First-principles data

PET-OMat-S (machine-learned potential) predicts that the Mg-Pd-Zn compound Mg₂PdZn in P4/mmm (+0.5% uniaxial deformation along [001]) has a lowest optical phonon at the zone centre (negative if imaginary) of 97.45 cm⁻¹.

PET-OMAD-S (machine-learned potential) predicts that Pb5STe4 in I4/mmm has a lowest optical phonon at the zone centre (negative if imaginary) of -85.48 cm⁻¹.

rigid-ion Morse (force field) gives rutile SnO₂ in P4₂/mnm ((001) plane strained biaxially by -0.8%) a lowest optical phonon at the zone centre (negative if imaginary) of 163.1 cm⁻¹.

PBE+D3(BJ) predicts that SnNb₂S₆ (tin niobium sulfide) in P3̄m1 has a lowest optical phonon at the zone centre (negative if imaginary) of 29.65 cm⁻¹.

PBE gives beta-Y2Si2O7 in C2/m a lowest optical phonon at the zone centre (negative if imaginary) of 109.9 cm⁻¹.

r2SCAN gives ScAlBN₃ in P3m1 a lowest optical phonon at the zone centre (negative if imaginary) of -76.60 cm⁻¹ and a mean electronic relative permittivity of 5.649.

PET-OMat-S (machine-learned potential) predicts that GeSi₃O₈ in Immm has a lowest optical phonon at the zone centre (negative if imaginary) of 183.4 cm⁻¹.

optB88-vdW predicts that ZrTe₂ (zirconium telluride) in P3̄m1 ((0001) plane strained biaxially by +0.75%) has a lowest optical phonon at the zone centre (negative if imaginary) of 99.91 cm⁻¹.

PBE predicts that the Zn-Ti-Ir compound ZnTiIr₂ in Fm3̄m ((111) plane strained biaxially by -1.6%) has a lowest optical phonon at the zone centre (negative if imaginary) of 162.2 cm⁻¹.

revPBE+D3(BJ) predicts that Mg2Sb in Fm-3m has a lowest optical phonon at the zone centre (negative if imaginary) of 190.0 cm⁻¹.

r2SCAN gives Mg₂HgS₂Se in Cm a lowest optical phonon at the zone centre (negative if imaginary) of 39.99 cm⁻¹.

PBEsol predicts that rhombohedral Ba₂BiSbO₆ ((101̄0) plane strained biaxially by -1.6%) has a lowest optical phonon at the zone centre (negative if imaginary) of 65.98 cm⁻¹.

r2SCAN predicts that NiSi₃P₄ in I4̄2m (external pressure of 6 GPa) has a lowest optical phonon at the zone centre (negative if imaginary) of 139.9 cm⁻¹.

PBE predicts that alpha-quartz SiO₂ ((0001) plane strained biaxially by -1%) has a lowest optical phonon at the zone centre (negative if imaginary) of 120.0 cm⁻¹.

r2SCAN predicts that TaWSi₄ (tantalum tungsten silicide) in Cmmm (-0.75% uniaxial deformation along [001]) has a lowest optical phonon at the zone centre (negative if imaginary) of 148.8 cm⁻¹.

PBE predicts that NaBiTi₂O₆ (sodium bismuth titanium oxide) in P4mm has a lowest optical phonon at the zone centre (negative if imaginary) of 82.19 cm⁻¹, a mean electronic relative permittivity of 5.196, a long-wavelength refractive index (mean over directions) of 2.280 and a birefringence (extraordinary less ordinary index) of -0.091. Experiment gives NaBiTi2O6 (alloy, R3c) a refractive index of 2.321 (film, transmission fringes).